First-principles data

| formula | symmetry | observed | functional | bulk modulus [GPa] |
|---|---|---|---|---|
| tetragonal SnZn2S4 | #111 | - | PET-MAD-S 1.6 (machine-learned potential) | 49 |
| Sc4Zn3Si | R-3m | - | PBEsol | 88 |
| monoclinic WLaN2 | #12 | - | r2SCAN | 199 |
| tetragonal Cu2Pt3 | #83 | - | MEAM (force field) | 208 |
| monoclinic Ni2Ir8V | #12 | - | PET-OMat-S (machine-learned potential) | 301 |
| trigonal Bi2La3Te | #164 | - | MACE-MPA-0 (machine-learned potential) | 48 |
| orthorhombic Ir5Co3Rh | #44 | - | MACE-MPA-0 (machine-learned potential) | 299 |
| orthorhombic ZnCa2O3 | #36 | - | SevenNet-l3i5+D3(BJ) (machine-learned potential) | 93 |
| hexagonal Sc4GaC2Bi | #187 | - | PET-OMat-S (machine-learned potential) | 87 |
| rhombohedral CoLa2SrBaTe2O12 | #146 | - | HSE06 | 108 |
| hexagonal BiK2Rb | #187 | - | PET-MAD-S 1.6 (machine-learned potential) | 11 |
| NaMg2AlS4 | I-42m | - | PBEsol | 45 |
| hexagonal Zn2IrGe | #194 | - | MACE-MPA-0 (machine-learned potential) | 139 |
| Sc2TaC2 | C2/c | - | PET-OMat-S (machine-learned potential) | 126 |
| monoclinic Sb2SeTe2 | #10 | Sb2SeTe2 (R-3m): bulk modulus 44 GPa (powder, high-pressure X-ray diffraction) | PET-OMAD-S+D3(BJ) (machine-learned potential) | 48 |
| La5PAs4 | Immm | - | r2SCAN | 71 |
| monoclinic LiNa4SbO5 | #8 | - | MACE-MPA-0 (machine-learned potential) | 56 |
| cubic Pb3SnPt12 | #229 | - | PET-OMAD-S (machine-learned potential) | 188 |
| tetragonal Pt8Si | #139 | - | PET-MAD-S 1.6 (machine-learned potential) | 222 |
| tetragonal Ni4Pt5Co | #123 | - | PBEsol | 250 |
| tetragonal Ga2AgAsTe2 | #119 | - | PET-OMAD-S+D3(BJ) (machine-learned potential) | 57 |
| monoclinic Sn2Ni3CuSb | #8 | - | r2SCAN | 112 |
| Sc6WSb2 | P-62m | - | PBEsol | 79 |
| MgPd3Au3 | P63/m | - | EAM (force field) | 154 |
| monoclinic Al2YCaSi2 | #12 | - | SevenNet-0 (machine-learned potential) | 57 |
| monoclinic Ni3Pt4Ta2 | #12 | - | EAM (force field) | 206 |
| monoclinic Si11Ge | #5 | - | PET-OMAD-S (machine-learned potential) | 73 |
| W2Ru4IrPt | Amm2 | - | MACE-MPA-0 (machine-learned potential) | 368 |
| orthorhombic AlAg2BaSe4 | #23 | - | PBEsol | 48 |
| tetragonal AlCo2RuC | #123 | - | PET-OMat-S (machine-learned potential) | 224 |
| monoclinic Al4Cu3Ag2Ti | #8 | - | PBEsol | 111 |
| IrAgGe2 | Pmn21 | - | MACE-MPA-0 (machine-learned potential) | 118 |